First-principles data

According to r²SCAN, quasi-harmonic to first order, orthorhombic NiSi (space group Pnma, orthorhombic) has a r²SCAN orientation-averaged coefficient of linear thermal expansion at room temperature of 9.5 ×10⁻⁶ K⁻¹, a mean α_L (r²SCAN, 300–1000 K) of 10.6 ×10⁻⁶ K⁻¹, a Grüneisen γ (300 K, r²SCAN) of 1.63 and a (∂P/∂T)_V at room temperature (r2SCAN) of 4.95 MPa/K. When NiSi (Pnma) is measured, the linear thermal expansion coefficient is 12 10⁻⁶/K (approximate average for polycrystalline thin film).

At the a photodiode's simulation (drift-diffusion, with HSE06's gap and carriers and r²SCAN+rVV10's spectrum) level, Cs3Bi (space group Fm-3m) shows a photodiode f_3dB of 5.62 GHz, a bandwidth-efficiency product of 5.62 GHz, a J_sat of 456.3 A/cm² and a quantum efficiency at a wavelength of 850 nm of 100 %.

At the DFT (r2SCAN) level, Fe₅Al₆ (space group I4/mmm, tetragonal) shows a second-highest principal plasma energy divided by the highest of 1, a planar-surface α_s of 50 %, a T_vis (daylight, 10 nm thick film) of 31 %, a localized surface plasmon resonance quality factor −ε_1/ε_2 at 250 nm of 0.00, a spectral reflectance at 250 nm of 43 % and a reflectivity difference ΔR between polarisations at λ = 250 nm of 5 points.

At the DFT (r2SCAN) level, CuIn₃Se₅ (space group C222₁, orthorhombic) shows a net magnetization of 0.00 μB/atom.

At the DFT (r2SCAN) level, K₆PbSe₄ (space group P6₃mc, hexagonal) shows a shear modulus of elasticity of 5 GPa and a Young's modulus of 14 GPa.

According to DFT (r2SCAN), Sr₃MgTa₂O₉ (space group P3̄m1, trigonal) has a density ρ of 6.84 g/cc, an energy above the lowest-energy combination of other phases of 10 meV atom⁻¹ and a cohesive energy of 6.53 eV per atom.

According to r²SCAN+rVV10, As2S5 (space group Fdd2) has an average volume per atom of 27.4 Å³ per atom.

At the r²SCANh level, Li₂SnSiS₄ (space group I4̄2m, tetragonal) shows a theoretical E_gap of 2.67 eV.

At the DFT (r2SCAN) level, ordered Ge₀.₂₅Si₀.₇₅ (space group P4̄m2, tetragonal) shows a density ρ of 3.14 g/cc, an energy above the lowest-energy combination of other phases of 8 meV atom⁻¹ and a cohesive energy of 4.46 eV per atom.

At the DFT (r2SCAN) level, Mg₃Ir₂In₂ (space group R3̄m, rhombohedral) shows an average volume per atom of 18.7 Å³ per atom.

According to Boltzmann equation in PET-OMat, on a structure that the potential relaxed and DFT didn't, ZnGa₂O₄ (space group Fd3̄m, cubic) (temperature: 300) has a relative coherence contribution to the lattice thermal conductivity at room temperature (BTE, machine-learned potential) of 4.00 %, a four-phonon scattering fraction for heat-carrying phonons at room temperature (BTE, MLIP) of 3.0 %, a Λ at κ_cum/κ_L = 0.5 (MLP-based phonon BTE, 300 K) of 113.6 nm, a BTE-calculated a-axis lattice thermal conductivity κ_L at room temperature using a machine learning potential (MLP) of 18.64 W/(m·K), a lattice thermal conductivity along the b axis at room temperature from the Boltzmann transport equation with a machine-learning potential of 18.64 W/(m·K) and a lattice thermal conductivity κ_L in the c direction at room temperature from the phonon BTE with a machine learning interatomic potential of 18.64 W/(m·K). Experimentally, ZnGa2O4 (Fd-3m) has a thermal conductivity of 22.1 W/(m K) (single crystal, 295 K, laser flash diffusivity).

According to DFT (r2SCAN), Ag₂W₂O₇ (space group P1̄, triclinic) has a bulk modulus B of 66 GPa.